| Crystal | Space group | System | Functional | Remark | Result | experiment |
|---|---|---|---|---|---|---|
| Ga2Co2Y | I4/mmm, #139 | - | r²SCAN | - | DOS near EF (about ±0.2 eV) 0.494 states/eV per atom | - |
| TaVNi6 | Pmm2 | +2.4% biaxial strain in the (010) plane | r²SCAN | - | calculated energy gap 0.00 eV | - |
| AlNi2Ti | Fm-3m, #225 | - | TM | - | DOS near EF (about ±0.2 eV) 0.851 states/eV per atom; avg. Fermi velocity vF 2.891 10⁵ m/s | - |
| Na2OsCl6 | R-3 | -1.5% biaxial strain in the (0001) plane, other dimensions held | optPBE-vdW | - | magnetic moment per atom 0.22 μB/atom | - |
| Ga2Pt4FeMn | P4/mmm, #123 | - | DFT-LDA | - | DOS near EF (about ±0.2 eV) 0.721 states/eV per atom; spin polarization near the Fermi level -68.80 %; GH 73.69 GPa; E_VRH 199.7 GPa; elastic modulus C11 296.1 GPa; elastic modulus C12 211.9 GPa | - |
| C20H16Br4FeS8Se8 | P-1, #2 | - | HSE06+D3(BJ) | - | largest atomic spin magnetic moment 4.027 Bohr magnetons | - |
| Ca3GeO | Imma | +1% uniaxial strain along [100] | r²SCAN | - | energy difference ΔE with respect to the unstrained lattice 0.810 meV atom⁻¹; uniaxial stress (tension positive) 1.238 GPa | - |
| UCu4O5 | I4/m, #87 | - | r2SCAN+D4 | - | atomic volume 11.7 Å³ per atom | - |
| Ga2CoLa | Cmcm, #63 | - | GGA-PBEsol | - | DOS near EF (about ±0.2 eV) 0.963 states/eV per atom | - |
| GaZnAsS | R3m, #160 | +0.8% biaxial strain in the (0001) plane | r2SCANh | - | calculated Eg (direct) 1.915 eV | - |
| Cu3NbV2 | P4/mmm, #123 | - | TM | - | atomic volume 13.1 Å³ per atom | - |
| VZrHfSe6 | R3, #146 | - | PBEsol+DMFT | - | maximum long-time d-shell magnetic moment in the paramagnetic phase 1.368 Bohr magnetons; highest instantaneous on-site magnetic moment of the d electrons 2.103 Bohr magnetons; quasiparticle mass renormalization 2.197 | - |
| β-O | - | +2% biaxial strain in the (0001) plane | DFT-LDA | - | average electron effective mass 2.64 mₑ | - |
| Cu2AlRh | Pmm2, #25 | -3% biaxial strain in the (001) plane | SevenNet-0 (machine-learned potential) | - | energy difference ΔE with respect to the unstrained lattice 10.69 meV atom⁻¹; average in-plane stress (tensile positive) -4.315 GPa | - |
| Al2B2N3As | P3m1, #156 | - | OFR2 | - | DOS near EF (about ±0.2 eV) 0.111 states/eV per atom | - |
| AlCu3Ni | I4mm, #107 | at 5 GPa | r²SCAN | - | a-axis length 2.914 Å; c lattice constant 13.41 Å; density 8.056 g/cm³; mean nearest-neighbour (NN) spacing 2.445 Å; shortest Cu–neighbor distance in the first coordination shell 2.435 Å; longest center-to-vertex distance in the Cu coordination polyhedron 2.914 Å | - |
| RhCo7 | P-6m2 | - | PET-OMat-S (machine-learned potential) | without LO-TO splitting | highest Γ-point phonon frequency 272 cm⁻¹ | - |
| CuAu-type IrNb | - | - | HSE | - | DOS near EF (about ±0.2 eV) 0.595 states/eV per atom; avg. Fermi velocity vF 8.704 10⁵ m/s | - |
| TiCu2Se2Te | Imm2, #44 | +3% biaxial strain in the (001) plane, other dimensions held | r2SCANh | - | calculated energy gap 1.12 eV | - |
| C5FeO5 | C2/c, #15 | at 3 GPa | rVV10 | - | atomic volume 13.0 Å³ per atom | C5FeO5 (C2/c) at ambient pressure: volume 16.01 Å³/atom (diffraction) |
| Al5NbW2 | I4/mmm, #139 | - | PET-OMAD-S (machine-learned potential) | - | atomic volume 15.4 Å³ per atom | - |
| BiSbTe3 | - | atomically thin sheet | GGA-PBEsol | - | ionisation energy 5.14 eV | - |
| SiC | P3m1, #156 | +2% uniaxial strain along [1-100] | Vashishta (force field) | - | energy difference ΔE with respect to the unstrained lattice 4.114 meV atom⁻¹; uniaxial stress (tension positive) 6.390 GPa | - |
| 4H-Ge | - | +3% shear strain between [11-20] and [1-100] | r2SCANh | doubtful: the k-mesh, or the interpolation on it, may be too coarse | R at 589 nm 41.50 %; refractive index n (λ = 589 nm) 4.579 | unstrained Ge (amorphous): refractive index 4 (long-wavelength limit) |
| Fe2Y2O5 | P42/m, #84 | - | PET-OMat-S (machine-learned potential) | - | elastic modulus C11 178.7 GPa; elastic modulus C12 68.53 GPa; elastic modulus C13 59.36 GPa; elastic modulus C33 330.4 GPa; elastic modulus C44 -8.94 GPa | - |
| InAuCuPd | Pmmm, #47 | at 4.5 GPa | r²SCAN | - | calculated energy gap 0.00 eV | - |
| UK2O4 | I4/mmm, #139 | - | TASK | - | calculated Eg (direct) 2.477 eV | - |
| stannite-type CuMn2InSe4 | I-42m | - | HSE | - | average electron effective mass 0.20 mₑ | - |
| PtLaSbO6 | P-31m, #162 | - | GGA-PBEsol | - | harmonic average of the effective mass of holes over crystal directions 2.574 mₑ; energy relative to the P312 ordering 52.14 meV atom⁻¹ | - |
| Mo2CrMn | Fm-3m | - | r²SCAN | - | DOS near EF (about ±0.2 eV) 0.920 states/eV per atom; avg. Fermi velocity vF 3.397 10⁵ m/s; E_VRH 293.1 GPa; elastic modulus C11 449.8 GPa; elastic modulus C12 189.7 GPa; elastic modulus C44 99.49 GPa | - |
| HfLi2F6 | P312, #149 | - | r²SCAN | - | formation energy -3.71 eV atom⁻¹ | - |
| MoSeTe | P3m1, #156 | on the lattice of MnSeTe | r2SCAN+rVV10 | - | bulk modulus B0 49 GPa | - |